Q: What does PET-MAD-S 1.6 (machine-learned potential) give for BaSr2Zn (#139)?
A: The average volume per atom is 43.8 Å^3/atom.

Q: What does r2SCAN+rVV10 give for Ba2La2AsP (#74)?
A: The density of states within about 0.4 eV of the Fermi energy is 0.860 states/eV per atom.

Task: estimate the r2SCAN+SOC result for Hf2ZrGa3 (Cmmm) (+1.5% biaxial strain in the (001) plane).
Answer: average volume per atom 18.5 Å^3/atom

Q: What does SOGGA give for L12-ordered Au3Cu?
A: The ⟨vF⟩ is 8.168 10⁵ m/s, the intraband plasma frequency ωp (isotropic average) is 6.856 eV and the ρ0λ averaged over transport directions is 11.19 10⁻¹⁶ Ω m².

Task: estimate the MACE-MPA-0 (machine-learned potential) result for Ti4CoCu3 (#99).
Answer: average volume per atom 14.2 Å^3/atom

Q: What does DFT (PBEsol) give for Li2SnGeSe4 (Cm)?
A: The average electron effective mass is 0.32 m₀.

Task: estimate the HSE06+BSE result for CaO2 (Cmcm).
Answer: binding energy E_bind of the lowest momentum-direct exciton 2.756 eV

Task: estimate the PBEsol+D3(BJ) result for In5P4Sb (I-4).
Answer: formation energy per atom -0.10 eV/atom

Task: estimate the DFT (PBEsol) result for Zr6Al2P (#189).
Answer: C33 171.0 GPa, C44 61.61 GPa, ν_VRH 0.293, aggregate compressional wave velocity VP 5.779 km s⁻¹, S-wave velocity of the polycrystalline material 3.124 km s⁻¹ and Debye temperature ΘD from the average sound velocity 383.3 K

Task: estimate the DFT (PBEsol) result for HfAuZn4 (P6/mmm).
Answer: average volume per atom 15.5 Å^3/atom

Task: estimate the optB88-vdW result for CaYB4 (#191).
Answer: density of states within about 0.2 eV of the Fermi energy 0.263 states/eV per atom

Q: What does DFT (PBEsol) give for BaSrZn2Sn2 (#164)?
A: The ν_VRH is 0.215, the aggregate compressional wave velocity VP is 3.719 km s⁻¹, the S-wave velocity of the polycrystalline material is 2.242 km s⁻¹ and the Debye temperature ΘD from the average sound velocity is 241.1 K.

Q: What does r2SCAN meta-GGA give for Cs3Cl2Br (#164)?
A: The formation energy per atom is -2.19 eV/atom.

Experiment gives CuAlO2 (R-3m) a static permittivity of 5.5 (single crystal, along c, polarized infrared reflectance).
Q: What does DFT-LDA give for delafossite copper aluminum oxide (#166)?
A: The total (electronic + ionic) dielectric constant is 9.5.

Task: estimate the vdW-DF2 result for Ge2RuNbO6 (#146).
Answer: density of states within about 0.2 eV of the Fermi energy 0.391 states/eV per atom, spin polarization near the Fermi level -85.55 % and largest atomic spin magnetic moment 0.723 μ_B

Q: What does DFT (PBEsol) give for BaMg2Pt (#160)?
A: The formation energy per atom is -0.46 eV/atom.

Task: estimate the MACE-MPA-0 (machine-learned potential) result for MgGeAs2 (I-42d).
Answer: Γ-point frequency of the computational cell's topmost phonon branch 280.4 cm⁻¹

Task: estimate the HSE06 hybrid DFT result for NbMn4Pb (#216).
Answer: density of states within about 0.2 eV of the Fermi energy 0.511 states/eV per atom, spin polarization near the Fermi level -38.69 % and largest atomic spin magnetic moment 4.149 μ_B

Q: What does DFT-LDA give for AgZn2GaS4 (I-42m)?
A: The average volume per atom is 19.5 Å^3/atom.

Q: What does MACE-MPA-0 (machine-learned potential) give for MgPt5As (#123)?
A: The softest optical mode frequency at q = 0 (negative if unstable) is 66.64 cm⁻¹.

Task: estimate the PET-MAD-S 1.6 (machine-learned potential) result for Cd6Te5Se (#8).
Answer: average volume per atom 34.1 Å^3/atom

Q: What does r2SCAN meta-GGA give for HfZr2SiC4 (#156) (+1.5% biaxial strain parallel to (11-20))?
A: The perpendicular strain ε⊥ along the (11-20) normal is -1.255 %.

Experiment gives unstrained BaCrF6 (R-3m) a volume of 13.83 Å³/atom (diffraction).
Task: estimate the DFT (PBEsol) result for BaCrF6 (#166) (-1% biaxial strain parallel to (0001)).
Answer: average volume per atom 13.5 Å^3/atom

Task: estimate the rSCAN result for δ′-Ti2N (I41/amd) (+2% biaxial strain in the (001) plane, other dimensions held).
Answer: density of states within about 0.2 eV of the Fermi energy 0.451 states/eV per atom